Simulation summary

Task: estimate the HSE12s result for rhombohedral MnCd$_{4}$SeTe$_{4}$ (R3m) (remark: not the ground state).
Answer: largest single-site spin moment (m$_{max}$) 4.737 Bohr magnetons

Task: estimate the rev-vdW-DF2 result for Pt2SeS (Fmmm).
Answer: cell volume per atom 20.5 Å^3/atom

Task: estimate the SCAN+rVV10 result for trigonal InZnCsF$_{6}$ (P312).
Answer: cell volume per atom 18.7 Å^3/atom

Q: What does HSE06 give for trigonal ZnMg$_{5}$O$_{6}$ (P$\bar{3}$m1) (+2.25% biaxial strain in (0001), no Poisson relaxation)?
A: The theoretical VBM–CBM gap is 5.05 eV.

Task: estimate the DD-PBE0 result for orthorhombic CuLi$_{4}$NCl$_{2}$ (Immm).
Answer: theoretical minimum direct band gap 3.269 eV

Task: estimate the PET-OMAD-S (machine-learned potential) result for tetragonal SrCsAs (P4/nmm).
Answer: bulk modulus B$_{0}$ 19 GPa

Task: estimate the PET-OMAD-S (machine-learned potential) result for cubic TlK$_{3}$Br$_{4}$ (Pm$\bar{3}$m).
Answer: bulk modulus B$_{0}$ 17 GPa

Q: What does LAK give for trigonal AlSiO$_{3}$ (P$\bar{3}$1m)?
A: The conduction-band effective mass is 2.35 m_0.

Q: What does HSEsol give for cubic AuCs$_{2}$Cl (Fm$\bar{3}$m)?
A: The Poisson's ratio (Voigt–Reuss–Hill average) is 0.252, the longitudinal wave speed c$_{L}$ in a polycrystal is 2.177 km/s, the aggregate shear-wave velocity V$_{S}$ is 1.254 km/s and the θ$_{D}$ from the mean sound velocity is 125.4 K.

Q: What does rSCAN give for hexagonal SnPdLa (P$\bar{6}$2m)?
A: The DOS within ~0.2 eV of E$_{F}$ is 0.278 states/eV per atom.

Task: estimate the LDA result for orthorhombic MoTiSi$_{2}$ (Pmm2) (remark: doubtful: it includes the strain energy of another functional's geometry).
Answer: formation energy per atom -0.46 eV/atom

Experimentally, In0.75Ga0.25P (P63mc) has a band gap of 1.6 eV (nanostructure, 10 K, photoluminescence assigned to band-to-band emission).
Task: estimate the PBEsol result for In3GaP4 (Pmm2) (on the lattice of In3GaAs4) (remark: doubtful: the gap is so narrow that the bands may be crossed or inverted).
Answer: theoretical minimum direct band gap 0.105 eV

Task: estimate the PET-OMat-S (machine-learned potential) result for Zr3Zn (Pmmm).
Answer: frequency of the lowest Γ-point optical mode (negative values denote imaginary frequencies) 108.0 cm⁻¹

Task: estimate the rVV10 result for trigonal MoHfS$_{3}$Te (P3m1).
Answer: cell volume per atom 21.9 Å^3/atom

Q: What does PET-MAD-S 1.6 (machine-learned potential) give for monoclinic MoBa$_{3}$O$_{6}$ (C2/m)?
A: The cell volume per atom is 16.9 Å^3/atom.

Task: estimate the PBEsol result for trigonal SrMg$_{2}$O$_{3}$ (P$\bar{3}$m1).
Answer: frequency of the lowest Γ-point optical mode (negative values denote imaginary frequencies) 133.0 cm⁻¹, direction-averaged optical dielectric constant 3.708, mean linear expansion coefficient α at 300 K 13.57 ×10⁻⁶ K⁻¹, α$_{⊥c}$(300 K) 14.13 ×10⁻⁶ K⁻¹, α$_{c}$ at 300 K 12.44 ×10⁻⁶ K⁻¹ and heat-capacity-weighted average of the mode Grüneisen parameters at 300 K 1.747

Q: What does r2SCAN give for monoclinic SnCdCu$_{2}$SSe$_{3}$ (Cm) (uniaxial strain ∥ [010]: +3%)?
A: The longest Cu bond length in the first coordination shell is 2.479 Å and the mean strain normal to the load axis is -0.975 %.

Q: What does MACE-MPA-0 (machine-learned potential) give for Mg2Pb3S5 (R-3m) (-1% uniaxial strain along [1-100])?
A: The frequency of the lowest Γ-point optical mode (negative values denote imaginary frequencies) is 33.24 cm⁻¹.

Q: What does HSE06 give for monoclinic AlSbO$_{4}$ (aluminum antimonate) (P2$_{1}$) (remark: without LO-TO splitting)?
A: The highest Γ-point phonon frequency is 1052 cm⁻¹.

Q: What does r2SCAN+D3(BJ)-ATM give for monoclinic BiZn$_{2}$Ca$_{2}$Sr$_{2}$As$_{3}$ (Cm)?
A: The formation energy per atom is -1.10 eV/atom.

Q: What does r2SCAN give for orthorhombic Si$_{3}$Se$_{4}$ (Pbam) (uniaxial strain ∥ [010]: -1.6%)?
A: The longest Si bond length in the first coordination shell is 2.953 Å and the mean strain normal to the load axis is -0.676 %.

Task: estimate the LDA result for Ca2AgCd (Fm-3m).
Answer: DOS within ~0.2 eV of E$_{F}$ 0.830 states/eV per atom and mean magnitude of the group velocity on the Fermi surface 5.519 10⁵ m/s

Task: estimate the HSE06 result for cubic Nb$_{2}$Ti$_{6}$CN (Fm$\bar{3}$m).
Answer: cell volume per atom 14.6 Å^3/atom

Task: estimate the HSE06 result for orthorhombic Cs$_{2}$TeS$_{2}$ (Cmc2$_{1}$) (remark: without LO-TO splitting).
Answer: highest Γ-point phonon frequency 361 cm⁻¹

Task: estimate the HSE06 result for monoclinic Ga$_{2}$SbS (C2/m).
Answer: DOS within ~0.4 eV of E$_{F}$ 0.318 states/eV per atom

Q: What does r2SCAN give for orthorhombic CaGa$_{2}$Se$_{4}$ (calcium selenogallate) (Cccm)?
A: The conduction-band effective mass is 0.37 m_0.

Task: estimate the PBEsol result for tetragonal VZrHf$_{2}$N$_{4}$ (P4mm) (remark: not the ground state; without LO-TO splitting).
Answer: highest Γ-point phonon frequency 680 cm⁻¹

Task: estimate the HSE06 result for Na2AcYS4 (P2/m) (at 4.5 GPa).
Answer: theoretical VBM–CBM gap 3.17 eV

Task: estimate the PBEsol+SOC result for Ti3Co2Cu (P4/mmm).
Answer: net magnetic moment μ 0.11 μB/atom

Q: What does HSE06 give for BeO2 (Pa-3) (remark: without LO-TO splitting)?
A: The highest Γ-point phonon frequency is 1050 cm⁻¹.

Q: What does LDA give for cubic RuTaP (F$\bar{4}$3m)?
A: The cell volume per atom is 15.9 Å^3/atom.

Q: What does SCAN0 give for monoclinic MgP$_{4}$ (magnesium tetraphosphide) (P2$_{1}$/c)?
A: The theoretical VBM–CBM gap is 2.04 eV.